Simulation summary

We ran GGA-PBE on cubic strontium titanate (same cell size and shape as BaTiO₃) and found that its bulk modulus is 126 GPa. In the lab, unstrained SrTiO3 (Pm-3m) shows a bulk modulus of 174 GPa.
We ran SevenNet-l3i5 (machine-learned potential) on HfPtSi [Pnma] and found that its bulk modulus is 189 GPa.
When Ba₂Si₃ [Imm2] is calculated with MACE-MPA-0 (machine-learned potential), the bulk modulus is 37 GPa.
We ran DFT-LDA on alpha-lithium antimonide and found that its bulk modulus is 33 GPa.
We ran GFN1-xTB (tight binding) on silicon carbide [R-3m] and found that its bulk modulus is 197 GPa. Experiment gives SiC (phase not stated) a bulk modulus of 213 GPa (ceramic of density 3.12 g/cm3).
We ran GGA-PBEsol on NaCdSb [P4/nmm] and found that its bulk modulus is 31 GPa.
We ran PET-OMat-S (machine-learned potential) on Ir₄CoAl₃ [P3m1] and found that its bulk modulus is 219 GPa.
We ran SevenNet-0 (machine-learned potential) on NaSc₂CuO₄ [C2/m] and found that its bulk modulus is 76 GPa.
We ran r²SCAN on Cd₂SeTe [R3m] and found that its bulk modulus is 46 GPa.
We ran GGA-PBEsol on CoSi [P63/mmc] and found that its bulk modulus is 199 GPa. In the lab, CoSi (P213) shows a bulk modulus of 207 GPa.
When copper aluminum oxide [P3m1] is calculated with MACE-MPA-0 (machine-learned potential), the bulk modulus is 93 GPa. Measurements on CuAlO2 (R-3m) find a bulk modulus of 200 GPa (high-pressure X-ray diffraction).
We ran SevenNet-l3i5 (machine-learned potential) on ScIn2AlO6 [R3] and found that its bulk modulus is 170 GPa.